Calculated properties

Formula, Symmetry, Case, lab value, Method, Atomic volume [Å³/atom]
Ti2Cu3, I4/mmm, -, volume 13.77 Å³/atom (diffraction), DFT (r2SCAN), 13.6
tetragonal SrSn3Te4 (strontium tin telluride), P4/mmm, -, -, r²SCAN+rVV10, 33.2
monoclinic Mg3Rh4B2 (magnesium rhodium boride), P2/m, -, -, DFT (r2SCAN), 13.0
cubic Ca-Rh-Zn compound Ca4RhZn, F-43m, -, -, DFT (r2SCAN), 28.1
Pd (palladium), -, spin-restricted, Pd (Fm-3m): volume 14.71 Å³/atom (diffraction), DFT (r2SCAN), 14.9
cubic Ca3Ni4Ge4 (calcium nickel germanide), I-43m, -, -, DFT (r2SCAN), 17.6
Zn3(BO3)2, P-1, -, Zn3(BO3)2 (Cc): volume 11.16 Å³/atom (diffraction), DFT (r2SCAN), 11.3
tetragonal Fe-Pd compound Fe3Pd8, I4/mmm, -, -, DFT (r2SCAN), 14.3
orthorhombic Y-Fe-Al compound YFe6Al6, Immm, -, -, DFT (r2SCAN), 14.2
hexagonal Sm-Pt-Cu compound SmPt3Cu2, P6/mmm, -, -, DFT (r2SCAN), 16.9
monoclinic Sc2Ti2O7 (scandium titanium oxide), C2/m, -, -, r²SCAN+D4, 13.0
tetragonal DyTiGe (dysprosium titanium germanide), P4/nmm, -, volume 20.63 Å³/atom (diffraction), DFT (r2SCAN), 20.9
triclinic CoCd15Sn16As24P8, P1, -, -, r²SCAN+rVV10, 27.0
orthorhombic BaZn2As2, -, -, volume 23.19 Å³/atom (diffraction), DFT (r2SCAN), 23.2
Li2Zn2Mo3O12, Pnma, -, -, r²SCAN+U, 12.3
Sr2CaWO6, I4/m, -, "Sr2CaWO6 (P21/c): volume 13.84 Å³/atom (293 K, diffraction)", r²SCAN+rVV10, 13.7
kesterite copper magnesium tin sulfide, -, -, -, DFT (r2SCAN), 20.6
monoclinic Ho5Rh2O12 (holmium rhodium oxide), C2/m, -, -, DFT (r2SCAN), 12.8
trigonal Pt15CdSi24 (platinum cadmium silicide), P3m1, -, -, DFT (r2SCAN), 16.2
triclinic NaSr3Zr4(AsO4)8, P1, -, -, r²SCANh, 15.0
CoBe3, I4/mmm, -, -, DFT (r2SCAN), 8.3
orthorhombic Gd11BiAl20O48 (gadolinium bismuth aluminum oxide), F222, -, -, DFT (r2SCAN), 11.1
monoclinic ZnSnAsP, Cc, -, -, r²SCAN+rVV10, 23.6
trigonal As2Se, P-3m1, -, -, r²SCAN+D4, 23.0